DFT results

- CaCdOS (P6_3mc, No. 186): SG4 wavenumber of the lowest-lying optical phonon at the Brillouin zone centre (negative if imaginary) 48.19 1/cm, mean high-frequency relative permittivity 5.169, long-wavelength index of refraction (isotropic average) 2.273, refractive index difference n_e − n_o -0.072
- monoclinic AgCNS, [010]–[100] shear strain: +1.5%: PBEsol total energy per atom referenced to zero strain 0.210 meV per atom, shear component of the stress tensor 0.259 GPa
- Cd4Te3Se (P-43m, No. 215): SCAN m_h* (harmonic average over directions) 0.182 m0
- Zr3IrGa5 (P-62m, No. 189): LDA cell volume per atom 16.6 Å³/atom
- LaNi2PC (Cmcm): MACE-MPA-0 (machine-learned potential) ΔH_f -0.44 eV atom⁻¹
- Mg3ZnSe4 (Cm, No. 8): r2SCAN effective mass of electrons 0.20 m0
- K2GaF5 (P4/mmm): PBEsol arithmetic mean of the Voigt and Reuss shear moduli 11.70 GPa, VRH Young's modulus 30.47 GPa, second-order elastic constant C11 42.89 GPa, second-order elastic constant C12 4.97 GPa, second-order elastic constant C13 12.56 GPa
- Sc3RhNi2 (P4/mmm, No. 123): vdW-DF2 (remark: without LO-TO splitting) highest optical phonon frequency at Γ 253 1/cm
- Ca3Hf2ZrO9 (Cmmm, No. 65): PBEsol effective mass of electrons 0.52 m0
- rubidium orthovanadate (P-43m, No. 215): PBEsol (remark: without LO-TO splitting) highest optical phonon frequency at Γ 804 1/cm
- VClBr3 (Pmn2_1, No. 31): LDA+U electronic DOS in a window of about ±0.2 eV centered on the Fermi energy 0.875 states/eV per atom, degree of spin polarisation around E_F 100 %, largest local spin magnetic moment μ_spin 1.243 μ_B
- ScMoN3 (Ama2, No. 40), biaxial ε_∥ = +4.5%, (100) plane: PBEsol total energy per atom referenced to zero strain 25.87 meV per atom, mean in-plane stress (negative in compression) 5.804 GPa
- Al2PAs (R-3m, No. 166): GFN1-xTB (tight binding) compression modulus 53 GPa
- Pb5SnS2Te4 (Pm, No. 6), biaxial ε_∥ = -2.4%, (100) plane: r2SCAN cell volume per atom 31.5 Å³/atom
- Sn3Pb3Si4Ge2 (Cm, No. 8): HISS (remark: doubtful) theoretical bandgap energy 0.23 eV
- cesium niobate (P4mm, No. 99), at the lattice parameters of TlNbO3: HSE06 theoretical bandgap energy 3.15 eV
- CaIr2SiGe (I4mm): r2SCAN (remark: without LO-TO splitting) highest optical phonon frequency at Γ 407 1/cm
- γ-GaSe (R3m), +1.6% uniaxial strain along [1-100]: MACE-MPA-0+D3(BJ) (machine-learned potential) total energy per atom referenced to zero strain 1.522 meV per atom, stress along the uniaxial loading direction (positive for tension) 1.233 GPa
- Ga5N2P3 (R3m, No. 160): HISS (remark: doubtful: the gap is so narrow that the bands may be inverted) effective mass of electrons 0.13 m0
- NiO2F2 (P-1): GW (G0W0@r2SCAN) theoretical bandgap energy 2.23 eV
- lanthanum scandate (R3c, No. 161): r2SCAN theoretical smallest valence-to-conduction band gap at the same k-point 4.712 eV [measured: LaScO3 (Pnma): band gap 6.0 eV (onset of optical conductivity)]
- Pt5Li (C2/m): BEEF-vdW (remark: doubtful: it includes the strain energy of another functional's geometry) ΔH_f -0.23 eV atom⁻¹
- cubic rhenium trioxide, uniaxial strain ∥ [111]: +1%: PBEsol electronic DOS in a window of about ±0.2 eV centered on the Fermi energy 0.220 states/eV per atom, average v_F 8.701 10⁵ m/s, unscreened plasma energy averaged over polarisation directions 5.801 eV, unscreened plasma energy in the basal plane 5.772 eV, intraband plasma frequency ω_p (E ∥ c) 5.857 eV, direction-averaged ρλ 13.03 10⁻¹⁶ Ω m² [measured: ReO3 (Pm-3m): plasma energy 5.5 eV (by Drude analysis of optical data, on a bulk sample); unstrained ReO3 (Pm-3m): plasma energy 5.5 eV]
- VTaRh6 (P4/mmm, No. 123): PBEsol (remark: without LO-TO splitting) highest optical phonon frequency at Γ 262 1/cm